With PET-OMAD-S (machine-learned potential), we obtain for Ti2Al3 (I4/mmm) a shear modulus (Hill average) of 36.83 GPa, a Young's modulus (Hill average) of 97.38 GPa, an elastic constant C11 of 163.3 GPa, an elastic constant C12 of 51.79 GPa, an elastic constant C13 of 46.58 GPa and an elastic constant C33 of 208.1 GPa.
With PET-OMat-S (machine-learned potential), we obtain for Ir$_{4}$Al$_{3}$Sn$_{3}$ (P2/m) a shear modulus (Hill average) of 55.47 GPa, a Young's modulus (Hill average) of 148.1 GPa, a highest zone-centre vibration of the computed cell of 294.0 cm⁻¹, a Poisson's ratio (Hill average) of 0.335, a longitudinal speed of sound in a polycrystal of 4.484 km/s and a transverse speed of sound in a polycrystal of 2.232 km/s.
Calculations on BiSb$_{3}$Te$_{6}$ (P2$_{1}$/m) with PBEsol yield a shear modulus (Hill average) of 7.23 GPa, a Young's modulus (Hill average) of 19.93 GPa, a Poisson's ratio (Hill average) of 0.379, a longitudinal speed of sound in a polycrystal of 2.350 km/s and a transverse speed of sound in a polycrystal of 1.039 km/s. Experimentally, BiSb3Te6 (alloy, R-3m) has a shear modulus of 20 GPa (ultrasonic pulse-echo). Experimentally, Bi0.5Sb1.5Te3 (alloy, R-3m) has a Young's modulus of 48 GPa (polycrystal, spark plasma sintered, grain size about 0.5 um, pulse-echo) and a Poisson's ratio of 0.292 (initial sample before powdering, 4 mass% excess Te, ultrasonic).
With EAM (force field), we obtain for Co$_{2}$AgAl$_{4}$ (R$\bar{3}$m) (remark: doubtful: it relaxed to a cell whose proportions differ from the given one's by over 8%) a shear modulus (Hill average) of 41.33 GPa, a Young's modulus (Hill average) of 109.8 GPa, an elastic constant C11 of 180.4 GPa, an elastic constant C12 of 84.18 GPa, an elastic constant C13 of 69.72 GPa and an elastic constant C33 of 159.4 GPa.
With SevenNet-l3i5+D3(BJ) (machine-learned potential), we obtain for Rb$_{2}$PtC$_{6}$N$_{6}$ (P$\bar{3}$1m) a shear modulus (Hill average) of 4.85 GPa, a Young's modulus (Hill average) of 13.20 GPa, an elastic constant C11 of 21.06 GPa, an elastic constant C12 of 12.75 GPa, an elastic constant C13 of 14.45 GPa and an elastic constant C33 of 18.23 GPa.
Calculations on Cs$_{2}$BaI$_{4}$ (C2/m) with PET-MAD-S 1.6 (machine-learned potential) yield a shear modulus (Hill average) of 6.00 GPa, a Young's modulus (Hill average) of 15.25 GPa, a Poisson's ratio (Hill average) of 0.271, a longitudinal speed of sound in a polycrystal of 2.151 km/s, a transverse speed of sound in a polycrystal of 1.206 km/s and an elastic Debye temperature of 106.8 K.
Calculations on TiCrIrZn (F$\bar{4}$3m) with MACE-MPA-0 (machine-learned potential) yield a shear modulus (Hill average) of 81.52 GPa, a Young's modulus (Hill average) of 215.6 GPa, an elastic constant C11 of 268.0 GPa, an elastic constant C12 of 169.3 GPa, an elastic constant C44 of 114.1 GPa and a Poisson's ratio (Hill average) of 0.322.
Calculations on Nb2W5C2N5 (P-6m2) with MACE-MPA-0 (machine-learned potential) yield a shear modulus (Hill average) of 158.5 GPa, a Young's modulus (Hill average) of 418.8 GPa, an elastic constant C11 of 635.2 GPa, an elastic constant C12 of 283.7 GPa, an elastic constant C13 of 234.8 GPa and an elastic constant C33 of 742.9 GPa.
Calculations on CdZnPb$_{2}$As$_{4}$ (I$\bar{4}$) with PET-MAD-S 1.6 (machine-learned potential) yield a shear modulus (Hill average) of 23.34 GPa, a Young's modulus (Hill average) of 60.98 GPa, an elastic constant C11 of 71.81 GPa, an elastic constant C12 of 42.02 GPa, an elastic constant C13 of 42.78 GPa and an elastic constant C33 of 73.09 GPa.
With PET-OMat-S (machine-learned potential), we obtain for MgCd$_{4}$Se$_{5}$ (I$\bar{4}$) a shear modulus (Hill average) of 15.82 GPa, a Young's modulus (Hill average) of 42.46 GPa, an elastic constant C11 of 61.85 GPa, an elastic constant C12 of 33.79 GPa, an elastic constant C13 of 38.39 GPa and an elastic constant C33 of 57.23 GPa.
Calculations on YTaN$_{2}$O (Ima2) with MACE-MPA-0+D3(BJ) (machine-learned potential) yield a shear modulus (Hill average) of 110.8 GPa, a Young's modulus (Hill average) of 286.1 GPa, a Poisson's ratio (Hill average) of 0.292, a longitudinal speed of sound in a polycrystal of 6.720 km/s, a transverse speed of sound in a polycrystal of 3.643 km/s and an elastic Debye temperature of 521.6 K.
Calculations on Co3PdNi3 (I4mm) with MACE-MPA-0 (machine-learned potential) yield a shear modulus (Hill average) of 98.49 GPa, a Young's modulus (Hill average) of 254.2 GPa, an elastic constant C11 of 347.3 GPa, an elastic constant C12 of 95.50 GPa, an elastic constant C13 of 163.4 GPa and an elastic constant C33 of 283.2 GPa.
With Stillinger-Weber (force field), we obtain for Cd$_{3}$ZnSTe$_{3}$ (R3m) a shear modulus (Hill average) of 22.97 GPa, a Young's modulus (Hill average) of 59.55 GPa, an elastic constant C11 of 82.31 GPa, an elastic constant C12 of 33.61 GPa, an elastic constant C13 of 30.56 GPa and an elastic constant C33 of 83.93 GPa.
Calculations on Pb$_{3}$SnO$_{6}$ (R$\bar{3}$) with MACE-MPA-0 (machine-learned potential) yield a shear modulus (Hill average) of 48.92 GPa, a Young's modulus (Hill average) of 124.9 GPa, an elastic constant C11 of 180.2 GPa, an elastic constant C12 of 83.43 GPa, an elastic constant C13 of 46.28 GPa and an elastic constant C33 of 143.0 GPa.
Calculations on Mg2HgZnSe3S (Cm) with PET-OMat-S (machine-learned potential) yield a shear modulus (Hill average) of 18.38 GPa, a Young's modulus (Hill average) of 48.97 GPa, a highest zone-centre vibration of the computed cell of 317.0 cm⁻¹, an energy of mixing from Mg2HgZnSe4 and Mg2HgZnS4 in the I-42m structure of 3.413 meV/atom, a Poisson's ratio (Hill average) of 0.332 and a longitudinal speed of sound in a polycrystal of 3.960 km/s.
With MACE-MPA-0 (machine-learned potential), we obtain for Hf$_{2}$NiZnN (P4/nmm) a shear modulus (Hill average) of 75.22 GPa, a Young's modulus (Hill average) of 194.9 GPa, an elastic constant C11 of 215.2 GPa, an elastic constant C12 of 132.0 GPa, an elastic constant C13 of 117.9 GPa and an elastic constant C33 of 268.6 GPa.